First-principles data

With DFT-PBE, we obtain for NaSi3BO8 in P-1 a calculated smallest direct gap of 5.19 eV.
Measurements on Co2Si (Pnma) find a = 4.906, b = 3.729, c = 7.09 Å (powder, Guinier X-ray diffraction, on the paper's own axes). Calculations on Co2Si in Pnma with DFT-PBE yield a length of lattice vector a of 4.884 Å, a unit-cell parameter b of 3.712 Å and a cell parameter along the c axis of 7.042 Å.
In the lab, NaIn(TeO3)2 (Pbca) shows a = 8.265, b = 13.568, c = 10.673 Å (298 K, diffraction, on the paper's own axes). Calculations on NaIn(TeO3)2 in Pbca with DFT-HSE06 yield a length of lattice vector a of 8.347 Å, a unit-cell parameter b of 13.669 Å and a cell parameter along the c axis of 10.664 Å.
In the lab, InVO4 (Cmcm) shows a bulk modulus of 69 GPa (powder, synchrotron X-ray diffraction in a diamond-anvil cell). Calculations on orthorhombic InVO4 with MS2 yield a bulk elastic modulus of 84 GPa.
In experiments on Pd2Si (P-62m), the formation enthalpy is -240 kJ/mol (298 K). Calculations on hexagonal Pd2Si (r2SCAN-optimized structure) with RPA yield a formation energy per atom of -0.68 eV per atom.
Calculations on Ca3Fe2Si3O12 in Ia-3d with AM05 (remark: in its own antiferromagnetic order) yield a magnetic moment of 0.00 μB/atom.
Calculations on tetragonal PbTiO3 in P4mm (on the r2SCAN structure) with B3LYP (remark: it relaxed far from the starting structure) yield a calculated E_gap of 3.44 eV.
In experiments on GdMnO3 (Pnma), a = 5.866, b = 7.431, c = 5.318 Å (diffraction, on the paper's own axes). Calculations on orthorhombic GdMnO3 with r²SCAN+U yield a length of lattice vector a of 5.855 Å, a unit-cell parameter b of 7.462 Å and a cell parameter along the c axis of 5.339 Å.
Experiment gives TiCl4 (P21/c) a volume of 29.62 Å³/atom (150 K, diffraction). With revPBE, we obtain for TiCl4 in P2_1/c (remark: it relaxed far from the starting structure) a volume per atom of 63.6 Å^3/atom.
Experimentally, Bi2Se3 (R-3m) has a volume of 28.38 Å³/atom (diffraction). Calculations on rhombohedral Bi2Se3 in R-3m with r²SCANh yield a volume per atom of 30.1 Å^3/atom.
As measured, CoAl (Pm-3m) has a bulk modulus of 162 GPa (CsCl type). With HSEsol, we obtain for B2 CoAl in Pm-3m a bulk elastic modulus of 136 GPa.
With LAK, we obtain for CsSbS2 in P21/c (on the r2SCAN+rVV10 structure) a calculated smallest direct gap of 2.54 eV.